| Crystal | Space group | Functional | Remark | Result | experimental value |
|---|---|---|---|---|---|
| chromium metal (Cr) | Im-3m | vdW-DF2 | - | bulk modulus 165 GPa | bulk modulus 160 GPa (298 K) |
| monoclinic lithium metazirconate | C2/c | vdW-DF-cx | - | formation enthalpy -2.85 eV per atom | formation enthalpy -1777 kJ/mol (298.15 K, isoperibol solution calorimetry) |
| Pd2HfIn | Fm-3m | RPBE | - | formation enthalpy -0.65 eV per atom | - |
| LiH | Fm-3m | optB88-vdW | - | cell parameter a 4.003 Å | a = 4.08 Å (NaCl type, 298 K) |
| bcc iron | Im-3m | optB86b-vdW | - | volume per atom 11.1 Å³/atom | volume 11.78 Å³/atom (diffraction) |
| Mn4Be3Si3O12S | P-43n | HSEsol | - | C33 178 GPa; C44 56.0 GPa; C66 56.0 GPa | - |
| Ga2EuSe4 | Fddd | r2SCANh | - | formation enthalpy -1.26 eV per atom | - |
| rutile titania | - | LAK | - | cell parameter a 4.626 Å; c 2.976 Å | a = 4.59, c = 2.96 Å (powder, X-ray diffraction) |
| GdCd4O10B3 | Cm | r2SCAN+D3 | in its own antiferromagnetic order | net magnetization 0.00 Bohr magnetons per atom | - |
| spinel CoCr2O4 | Fd-3m | B3LYP | - | electronic contribution to the dielectric constant 4.90 | - |
| L12 scandium trialuminide | - | AM05 | - | formation enthalpy -0.47 eV per atom | formation enthalpy -174 kJ/mol (L12 ordered cubic, 300 K) |
| zinc-blende cuprous bromide | - | revPBE | of the electrons alone, at long wavelengths | RI 2.43; birefringence 0.000 | refractive index 2.116 (at 589 nm, 298 K) |
| Al2Fe3Si3O12 garnet | - | PBE0 | - | volume per atom 9.6 Å³/atom | volume 9.51 Å³/atom (diffraction) |
| lithium metagermanate (Li2GeO3) | Cmc21 | hybrid DFT (HSE06) | the highest of several in any direction | ω_LO(q → 0) 912 cm-1 | - |
| Cs2In2Te6O16 | P-1 | optB86b-vdW | - | formation enthalpy -1.39 eV per atom | - |
| B2 nickel monoaluminide | - | vdW-DF2 | - | cell parameter a 2.936 Å | a = 2.88 Å (B2, kappa-iii precipitate in cast nickel-aluminium bronze) |